Computed values

Calculations on Ga on the Sn site in MgCu2SnTe4 (I-42m, no. 121) (on 1 of 4 sublattice sites) with hybrid DFT (HSE06) yield a calculated largest eigenvalue gap in the neighborhood of the Fermi level of 0.949 eV and a calculated gap between the highest occupied and lowest unoccupied levels of 0.000 eV.

Calculations on P on the N site (site 3 of 4) in Sc6GaN7 (I4/mmm, no. 139) (doped with 7.14% phosphorus) with hybrid DFT (HSE06) (remark: doubtful: the run may have ended in a false, metastable or unconverged electronic or spin state) yield a calculated largest eigenvalue gap in the neighborhood of the Fermi level of 0.390 eV and a calculated gap between the highest occupied and lowest unoccupied levels of 0.390 eV.

With hybrid DFT (HSE06), we obtain for Sn on the Ge site in Cu2ZnGeTe4 (I-42m, no. 121) (on 1 of 4 sublattice sites) a calculated largest eigenvalue gap in the neighborhood of the Fermi level of 0.499 eV and a calculated gap between the highest occupied and lowest unoccupied levels of 0.499 eV.

As measured, Cd0.25Zn0.75Se (alloy, F-43m) has a band gap of 2.46 eV (film, 15 K, photoluminescence). Calculations on Sb on the Zn site (site 1 of 2) in ordered Cd0.25Zn0.75Se (P-4m2, no. 115) (doped with 16.7% antimony) with hybrid DFT (HSE06) yield a calculated largest eigenvalue gap in the neighborhood of the Fermi level of 0.831 eV and a calculated gap between the highest occupied and lowest unoccupied levels of 0.000 eV.

Calculations on P on the Te site (next to 1 Al) in LaAlTe2 (Pm, no. 6) (on 1 of 12 sublattice sites) with hybrid DFT (HSE06) yield a calculated largest eigenvalue gap in the neighborhood of the Fermi level of 0.413 eV and a calculated gap between the highest occupied and lowest unoccupied levels of 0.000 eV.

With mTASK, we obtain for a neutral S vacancy (site 2 of 2) in AgS2 (P2/c) (24-atom cell) a calculated largest eigenvalue gap in the neighborhood of the Fermi level of 1.763 eV and a calculated gap between the highest occupied and lowest unoccupied levels of 0.030 eV.

With DFT (LDA), we obtain for a neutral Mo vacancy (next to 4 S and 2 Se) in WMo3S3Se5 (Cm) (24-atom cell) a calculated largest eigenvalue gap in the neighborhood of the Fermi level of 0.208 eV and a calculated gap between the highest occupied and lowest unoccupied levels of 0.208 eV.

With r2SCAN-L, we obtain for N on the O site (site 1 of 3) in Mg5ZnO6 (R32, no. 155) (on 1 of 24 sublattice sites) a calculated largest eigenvalue gap in the neighborhood of the Fermi level of 1.859 eV and a calculated gap between the highest occupied and lowest unoccupied levels of 0.958 eV.

When undoped Ag2CO3 (monoclinic, P21/m) is measured, the band gap is 2.5 eV. Calculations on Au on the Ag site in monoclinic disilver carbonate (on 1 of 12 sublattice sites) with DD-r2SCANH yield a calculated largest eigenvalue gap in the neighborhood of the Fermi level of 2.728 eV and a calculated gap between the highest occupied and lowest unoccupied levels of 2.728 eV.

With hybrid DFT (HSE06), we obtain for S substituting for Se (next to 3 Bi) in Sn2Bi3InSe8 (C2/m) (6.25% S) a calculated largest eigenvalue gap in the neighborhood of the Fermi level of 0.760 eV and a calculated gap between the highest occupied and lowest unoccupied levels of 0.760 eV.

In experiments on ZnSnO3 (phase not stated), the band gap is 3.5 eV (1e+20 carriers per cm³). With DD-r2SCANH, we obtain for zinc tin trioxide (R32, no. 155) a calculated largest eigenvalue gap in the neighborhood of the Fermi level of 4.118 eV and a calculated gap between the highest occupied and lowest unoccupied levels of 4.118 eV.

Measurements on undoped AgAlS2 (I-42d) find a band gap of 3.13 eV (single crystal, room-temperature gap). Calculations on Sn on the S site in chalcopyrite silver thioaluminate (doped with 5% tin) with AM05 yield a calculated largest eigenvalue gap in the neighborhood of the Fermi level of 0.695 eV and a calculated gap between the highest occupied and lowest unoccupied levels of 0.219 eV.